Calculated properties

compound & space group & case & expt. & method & remark & result \\
\hline
NP$_{3}$Sr$_{4}$ & Cm & - & - & PET-OMAD-S (machine-learned potential) & - & bulk modulus 29 GPa \\
As$_{2}$Se$_{3}$ & C2/m & -3% uniaxial strain along [100] & - & r2SCAN+D3(BJ) & without LO-TO splitting & top optical phonon 251 cm⁻¹ \\
AsB$_{3}$PSb & Imm2 & at 6 GPa & - & DFT (r2SCAN) & - & theoretical band gap 0.62 eV \\
Ge$_{2}$Si$_{2}$Ti$_{3}$Zr & Pm & - & - & DFT-PBEsol & - & elastic Debye temperature 508.3 K \\
RuSi & R$\bar{3}$m & - & - & MS2 & - & density of states within about 0.4 eV of the Fermi level 0.136 states/eV per atom \\
B2 AlPd & Pm$\bar{3}$m & +2.4% biaxial strain in the (001) plane, other dimensions held & - & EAM (force field) & - & energy relative to the unstrained cell 9.053 meV/atom; mean in-plane stress, positive in tension 3.761 GPa \\
Ba$_{2}$IrO$_{6}$Zn & Fm$\bar{3}$m & +2% biaxial strain in the (001) plane, other dimensions held & - & DFT (r2SCAN) & not the ground state; without LO-TO splitting & top optical phonon 701 cm⁻¹ \\
HfPbSe$_{3}$Te & P3m1 & +2.4% biaxial strain in the (0001) plane & - & r2SCAN+D3(BJ) & - & lattice constant a 3.997 Å; lattice constant c 12.47 Å; density 7.223 g/cm³; mean distance to the nearest neighbour 2.798 Å; shortest distance from Se to its first shell of neighbours 2.693 Å; longest distance from Se to its first shell of neighbours 2.831 Å \\
CdHgSe$_{4}$Zn$_{2}$ & P3m1 & at 2 GPa & - & r2SCAN+D3(BJ) & - & theoretical smallest direct gap 0.699 eV \\
CuInO$_{8}$W$_{2}$ & C2/c & - & a = 9.658, b = 11.65, c = 4.986 Å (X-ray diffraction, on the paper's own axes) & hybrid DFT (HSE06) & - & lattice constant a 9.699 Å; lattice constant b 11.80 Å; lattice constant c 4.966 Å; density 7.879 g/cm³; mean distance to the nearest neighbour 1.875 Å; β of the conventional cell 91.11 ° \\
CGe$_{3}$Si$_{3}$Sn & Pmm2 & - & - & PET-MAD-S 1.6 (machine-learned potential) & without LO-TO splitting & top optical phonon 709 cm⁻¹ \\
Al$_{2}$CaO$_{6}$Ti & R3 & - & - & DFT (r2SCAN) & - & lowest optical phonon at the zone centre (negative if imaginary) 171.7 cm⁻¹; mean electronic relative permittivity 4.055; long-wavelength refractive index (mean over directions) 2.014; birefringence (extraordinary less ordinary index) -0.091 \\
HfTa2Nb2 & C2/m & - & - & hybrid DFT (HSE06) & - & lowest optical phonon at the zone centre (negative if imaginary) 27.07 cm⁻¹ \\
Al$_{2}$Hf$_{6}$Pt & P$\bar{6}$2m & - & - & PET-OMAD-S (machine-learned potential) & - & lowest optical phonon at the zone centre (negative if imaginary) 78.93 cm⁻¹ \\
LaMnNbO$_{6}$ & P312 & - & - & MS0 & - & hole mass (harmonic mean over directions) 2.129 m_e; largest spin moment on one atom 2.723 μB \\
Ge$_{2}$MgYZn & P3m1 & - & - & DFT (r2SCAN) & - & density of states within about 0.2 eV of the Fermi level 0.406 states/eV per atom; Drude plasma energy (mean over directions) 4.745 eV; Drude plasma energy (in the basal plane) 4.734 eV; Drude plasma energy (along c) 4.767 eV; resistivity times mean free path, ρλ (mean over directions) 15.38 10⁻¹⁶ Ω m²; resistivity times mean free path, ρλ (in the basal plane) 15.43 10⁻¹⁶ Ω m² \\
TaTiMoRh & P4mm & - & - & PET-OMat-S (machine-learned potential) & - & energy of formation -0.44 eV per atom \\
Pt2SSe & P-4m2 & - & - & hybrid DFT (HSE06) & doubtful: the k-points may have missed a band edge, or a crossing of bands & theoretical band gap 1.45 eV \\
InNY$_{3}$ & Pm$\bar{3}$m & +2.25% biaxial strain in the (001) plane & - & DFT-PBEsol & - & volume 22.3 Å³ per atom \\
BaSrLa2Au8 & Immm & - & - & DFT (r2SCAN) & - & density of states within about 0.4 eV of the Fermi level 0.548 states/eV per atom \\
ordered Sc$_{0.75}$Ga$_{0.25}$N & Pmmm & +2.4% biaxial strain in the (010) plane & - & DFT-PBEsol & - & volume 11.1 Å³ per atom \\
InMg$_{6}$Sn & P$\bar{6}$m2 & - & - & AM05 & - & energy of formation -0.11 eV per atom \\
IrMgTiTl & F$\bar{4}$3m & - & - & hybrid DFT (HSE06) & - & theoretical smallest direct gap 1.430 eV \\
Au$_{2}$CaMg & P4/mmm & +2.4% shear strain between [100] and [001] & - & HISS & without LO-TO splitting & top optical phonon 233 cm⁻¹ \\